BaCu$_2$Se$_2$ (space group I4/mmm) by HSE => volume 21.8 Å³ per atom [measured: volume = 21.52 Å³/atom (diffraction)]
LaRhGa$_5$ (space group P4/mmm) by MS1 => volume 19.2 Å³ per atom
KNa$_2$P (space group Fm$\bar{3}$m) by PET-OMat-S+D3(BJ) (machine-learned potential) (remark: without LO-TO splitting) => top optical phonon 179 cm⁻¹
SiGe$_4$C (space group P3m1), uniaxial strain ∥ [1$\bar{1}$00]: +1.5% by GGA-PBEsol => volume 18.8 Å³ per atom
CdIn$_4$P$_4$S (space group R3m) by PET-OMAD-S (machine-learned potential) (remark: without LO-TO splitting) => top optical phonon 326 cm⁻¹
MgSnPAs (space group I2$_1$2$_1$2$_1$) by GGA-PBEsol (remark: without LO-TO splitting) => top optical phonon 337 cm⁻¹
Ba2Cu2STeSe (space group Cm), +1% (001) biaxial strain by r²SCAN => energy relative to the unstrained cell 1.081 meV/atom, mean in-plane stress, positive in tension 0.650 GPa
Mo2RuAl3 (space group P63/mmc), on the lattice of Nb2RuAl3 by HSE12s+SOC => density of states within about 0.4 eV of the Fermi level 0.466 states/eV per atom
AgCu$_2$AsTe$_4$ (space group I$\bar{4}$2m), (001) in-plane biaxial strain of +1.6% by PET-OMAD-S (machine-learned potential) (remark: without LO-TO splitting) => top optical phonon 195 cm⁻¹
BeZn$_4$SeTe$_4$ (space group Imm2), (001) in-plane biaxial strain of +1.5% by GGA-PBEsol => volume 25.8 Å³ per atom
SnGe$_6$C (space group P3m1), uniaxial strain ∥ [0001]: +0.75% by HSE => theoretical band gap 0.00 eV
Au2ZnGeS3Te (space group Cm) by GGA-PBEsol => density of states within about 0.2 eV of the Fermi level 0.110 states/eV per atom
VInF$_3$ (space group Pm$\bar{3}$m) by PET-OMat-S (machine-learned potential) => shear modulus (Hill average) 25.75 GPa, Young's modulus (Hill average) 68.18 GPa, Poisson's ratio (Hill average) 0.324
Zn4S2SeTe (space group Pm), +0.8% uniaxial strain along [100] by HSE => theoretical smallest direct gap 1.926 eV
cesium chloride (space group P6$_3$/mmc) by r2SCAN+D4 => mean electronic relative permittivity 2.351, long-wavelength refractive index (mean over directions) 1.533, birefringence (extraordinary less ordinary index) 0.025 [measured: CsCl (cubic, Pm-3m): refractive index = 1.64 (single crystal, at 589 nm, 298 K); CsCl (phase not stated): electronic permittivity = 2.6 (from n squared)]
Ta2V3 (space group Fmmm) by r²SCAN => lowest optical phonon at the zone centre (negative if imaginary) 57.22 cm⁻¹
ZnCdH$_2$O$_2$F$_2$ (space group Pm) by r²SCAN => lowest optical phonon at the zone centre (negative if imaginary) 75.36 cm⁻¹, mean electronic relative permittivity 2.884, long-wavelength refractive index (mean over directions) 1.698
Fr3OI (space group P63/mmc) by HLE17 (remark: doubtful) => hole mass (harmonic mean over directions) 4.033 m_e
SiGe (space group Imm2), (001) in-plane biaxial strain of -1.6% by r²SCAN => longest distance from Ge to its first shell of neighbours 2.465 Å, strain normal to the (001) plane 1.101 %
RbK4CuO2Se (space group P4/mmm) by GGA-PBEsol => volume 27.4 Å³ per atom
InGa$_4$P$_5$ (space group I$\bar{4}$m2), same cell size and shape as InGa$_4$As$_5$ by GGA-PBEsol (remark: without LO-TO splitting) => top optical phonon 330 cm⁻¹
BaHfBi$_2$ (space group R$\bar{3}$m), (0001) biaxial strain, ε$_∥$ = +2%, ε$_⊥$ = 0 by r²SCAN => theoretical band gap 0.00 eV
Sr2IrRuFe2Si4 (space group C222) by r2SCAN+rVV10 => volume 17.4 Å³ per atom
LuCo3B2 (space group P6/mmm) by HSE12s => density of states within about 0.2 eV of the Fermi level 0.252 states/eV per atom